Simulation summary

formula; symmetry; system; measured; method; remark; result
V₂BaF₆; P3̄1m; (101̄1)-oriented surface, slab thickness = 14.3 Å; -; DFT-PBEsol; not the ground state; EA 2.02 eV
beta-MnB₄O₇; -; -; -; DFT (r2SCAN); -; largest local spin magnetic moment μ_spin 4.562 μ_B
AlAgO₂; P6₃/mmc; Pt at the Al position, site fraction 1/8; -; r2SCAN+rVV10; doubtful; "net μ_spin per cell 0.188 μ_B; largest local spin magnetic moment μ_spin 0.087 μ_B"
L21 AlRu₂Nb; -; Mo at the Nb position, site fraction 1/8; -; DFT (r2SCAN); -; "lattice constant a 6.143 Å; ⟨dNN⟩ (dopant site, 8-fold coordination) 2.638 Å; atomic volume change ΔΩ/Ω0 -0.557 %"
Mo₂WTa₂; Fmm2; (0 1 0)-oriented surface, slab thickness = 4.6 Å; -; MS0; -; work function 4.58 eV
Ga2SeS; P2/m; sheet, 2 layers; -; r2SCAN+D3(BJ); -; electron effective mass m* 0.22 m₀
SbS₂; C2/m; isolated sheet, 2-layer; -; HSE06+D3; -; calculated band gap 1.95 eV
GaAlCo₄Zr₄; C2/m; -; -; DFT-PBEsol; doubtful: it relaxed to a cell whose proportions differ from the given one's by over 8%; calculated band gap 0.00 eV
Pt₃Ti₂Se₁₀; C2/m; isolated sheet, 2-layer; -; r2SCAN+D3(BJ); -; EA 5.04 eV
Hf₅S₈; R3̄m; N at the S position (3-fold site), site fraction 1/16; -; DFT (r2SCAN); -; density of states within about 0.4 eV of the Fermi energy 0.278 states/eV per atom
CuAl2-type In₂Ag; -; Lu at the In position, site fraction 1/16; -; MS1; -; density of states within about 0.4 eV of the Fermi energy 0.376 states/eV per atom
In4P3Sb; P1; neutral In vacancy (site 1 of 4), 32-atom cell; -; mBEEF; -; calculated E_LUMO − E_HOMO 0.093 eV
Bi₂O₂Te; I4/mmm; Cl at the O position, site fraction 1/10; -; hybrid DFT (HSE06); doubtful: it includes the strain energy of another functional's geometry; substitutional energy 2.36 eV
CsAuF6; R-3m; (11-20) surface, 16.1 Å film; -; HSE12; -; calculated minimum direct band gap 5.214 eV
Ni₃Pd₃Co₂; Cm; neutral Ni antisite on the Pd site (next to 4 Co, 5 Ni and 3 Pd), 24-atom supercell, elemental reference states; -; DFT (r2SCAN); -; formation energy E_f 0.03 eV
Zn₂AuY₃; P3̄m1; Ag at the Au position, site fraction 1/6; -; DFT-PBEsol; -; substitutional energy 1.07 eV
V₃Ta₂Hf₂C₇; R3̄m; -; -; optB86b-vdW; -; density of states within about 0.4 eV of the Fermi energy 0.434 states/eV per atom
AuCu2GeTe4; I-42m; Br substituting for Te, 1 in 16; -; hybrid DFT (HSE06); -; density of states within about 0.4 eV of the Fermi energy 0.328 states/eV per atom
Cu₃Co₃Ni₅; Cm; -; -; mBEEF; -; "density of states within about 0.4 eV of the Fermi energy 0.769 states/eV per atom; DOS spin polarization near EF -62.26 %; largest local spin magnetic moment μ_spin 1.970 μ_B"
Sc₅SiS₅; C2/m; (1 0 0)-oriented surface, slab thickness = 5.5 Å; -; hybrid DFT (HSE06); -; density of states within about 0.2 eV of the Fermi energy 0.194 states/eV per atom
SrScPd2Al; I-4m2; -; -; MACE-MPA-0 (machine-learned potential); -; formation energy -0.74 eV/atom
ordered PbS₀.₂Se₀.₈; P1̄; -; -; PET-OMAD-S (machine-learned potential); -; average volume per atom 27.9 Å^3/atom
Rh2O3(II)-type Fe₂O₃; -; (1 0 0)-oriented surface, slab thickness = 3.4 Å; bulk Fe2O3 (hematite (alpha), R-3c): band gap = 2.03 eV (powder, UV-vis diffuse reflectance); DFT (LDA); -; calculated band gap 0.00 eV
InGaAs2; I-42d; (110) surface, 10.4 Å film; -; HSEsol; -; EA 3.93 eV